First-principles data

We ran r2SCAN+rVV10 on Th3GeTe2 in Fddd, orthorhombic and found that its shear elastic modulus is 31 GPa and its Young's modulus is 82 GPa.
We ran r2SCAN on a (210) slab of CeIr2 in Fd-3m, cubic and found that its surface energy γ is 1.86 J/m^2.
We ran an optimally tuned hybrid with spin-orbit coupling on Ba2Zn(PO4)2 in C2/m, monoclinic and found that its calculated band gap is 7.31 eV.
When MnFe3O5 in Cmcm, orthorhombic is calculated with r2SCAN+U, the density is 5.45 g cm⁻³ and the energy relative to the most stable decomposition products is 52 meV atom⁻¹.
We ran PBEsol on Nb3Ni2Si in Fd-3m, cubic and found that its ΔEf is -0.45 eV/atom.
When TiTa3O6 in R-3, rhombohedral is calculated with r2SCAN+rVV10, the net magnetic moment μ is 0.00 Bohr magnetons per atom.
When Hg16Cd15MoO16Se16 in P1, triclinic is calculated with r2SCAN, the maximum atomic magnetic moment μ_max is 0.84 Bohr magnetons, the net magnetization is 0.00 T, the magnitude of the spin polarisation P at the Fermi energy is 0.00 % and the energy of the lowest non-ferromagnetic order relative to the ferromagnetic state is -4 meV per magnetic atom.
We ran HSE06 on CuNb3O8 in P21/c and found that its calculated direct band gap is 1.84 eV and its calculated E_gap with SO coupling is 1.73 eV. As measured, CuNb3O8 (P21/c) has a smallest direct gap of 1.45 eV (powder, optical absorption edge) and a band gap of 1.3 eV (300 K).
We ran r2SCAN on a (201) slab of Sc4Sb3Se in Cmmm, orthorhombic (remark: on (201), next to Sc) and found that its final-state energy for NH3 dissociation onto adjacent sites (r2SCAN) is 0.20 eV.
We ran PBE0 on Ca12RuV7O32 in P1, triclinic (remark: the magnetic order is undecided) and found that its net magnetic moment μ is 0.02 Bohr magnetons per atom.
We ran r2SCAN on Ta4C2N in R-3m and found that its density is 14.80 g cm⁻³, its energy relative to the most stable decomposition products is 79 meV atom⁻¹, its cohesive energy is 8.22 eV/atom and its electronic DOS g(EF) is 0.29 per eV per atom.
We ran RPBE on a (130) slab of ThGe2 in Cmmm, orthorhombic and found that its DFT-RPBE adsorption energy E_ads of H is -0.29 eV, its ΔE_OH* (RPBE) is -1.61 eV and its H adsorption energy minus OH adsorption energy (RPBE) is 1.33 eV.
We ran r2SCAN+rVV10 on Cs4CaBr6 in R-3c and found that its bulk modulus B0 is 15 GPa.
When a (110) slab of LiAlTiO4 in P4322, tetragonal is calculated with r2SCAN, the surface energy γ is 1.22 J/m^2.
We ran r2SCAN on Ba2CaPd3O6 in Fmmm, orthorhombic and found that its density is 6.42 g cm⁻³, its energy relative to the most stable decomposition products is -11 meV atom⁻¹ and its cohesive energy is 4.84 eV/atom.
When a neutral Te vacancy in NaCuTe in P4/nmm, tetragonal (Te-rich growth conditions) is calculated with r2SCAN+rVV10, the E_form is 2.54 eV.
When YRh2Si in P63/mmc, hexagonal is calculated with r2SCAN+rVV10, the bulk modulus B0 is 173 GPa.
We ran r2SCAN on Sc2SiS in I41/amd, tetragonal and found that its shear elastic modulus is 58 GPa and its Young's modulus is 143 GPa.
We ran r2SCAN+rVV10 on a (10-11) slab of Cu2FeSn3S8 in R-3m, rhombohedral (NM calculation) (remark: may be polar) and found that its surface energy γ is 0.62 J/m^2.
When a (110) slab of Fe2Co3 in I4/mmm, tetragonal (slab: large) is calculated with r2SCAN, the r2SCAN-calculated hydrogen adsorption energy ΔE_H is -0.68 eV.
We ran r2SCAN on a neutral Pt vacancy in Pt2SnSi2 in P63/mmc, hexagonal and found that its ΔM_tot per vacancy is 0.00 Bohr magnetons.
We ran r2SCAN+rVV10 on Li2In2SiS6 in Cc, monoclinic and found that its energy of the self-trapped hole level above the valence band maximum is 1.30 eV and its stabilisation energy of the self-trapped hole relative to the delocalised hole is 0.265 eV.
We ran r2SCAN on Li7Hg2 in P-3m1 and found that its calculated band gap is 0.00 eV.
We ran HSE06 with spin-orbit coupling where it matters, at 300 K on Ag3PbP7 in P21/m, monoclinic and found that its HSE06 density-of-states hole mass mdh is 1.69 m₀.
When CuInGeS4 in I-4, tetragonal is calculated with r2SCAN+rVV10, the bulk modulus B0 is 51 GPa.
When ErCrF6 in Fm-3m, cubic is calculated with r2SCAN+U, the atomic volume is 16.6 Å³/atom.
When MnZrO3 in R3c, rhombohedral is calculated with r2SCAN+U, Reuss's bound at 300 K, the bulk modulus at 300 K (Reuss average, r2SCAN+U) is 169.1 GPa.
We ran r2SCAN on NbSiO4 in Amm2, orthorhombic and found that its net magnetic moment μ is 0.00 Bohr magnetons per atom.
We ran vdW-DF-cx on SrCu in P63/mmc, hexagonal and found that its density is 4.18 g cm⁻³, its energy relative to the most stable decomposition products is -28 meV atom⁻¹ and its electronic DOS g(EF) is 0.53 per eV per atom.
We ran r2SCAN+D4 on ZrMo2O8 in P-31c and found that its calculated band gap is 3.54 eV.
We ran r2SCAN on a (11-22) slab of Sc3Zr2Si3 in P63/mcm, hexagonal and found that its surface energy γ is 1.59 J/m^2.
When Sc4C3 in I-43d, cubic is calculated with the study of doping limits (r2SCAN, against HSE06's band edges), the depth of the n-type pinning level below the bottom of the conduction band is -0.256 eV and the E_pin(p-type) − E_VBM is -0.43 eV.